With DFT-r2SCAN, we obtain for hexagonal MoCoN2 [P6_3/mmc] an average DOS within approximately ±0.2 eV of the Fermi level of 0.062 states/eV per atom, a spin polarisation near the Fermi level of -38.44 % and a largest single-site spin moment (m_max) of 2.510 Bohr magnetons.

With MS1, we obtain for K2NiF4-type SnBa2O4 a volume of 16.6 Å³ per atom. Measurements on SnBa2O4 (I4/mmm) find a volume of 16.17 Å³/atom (diffraction).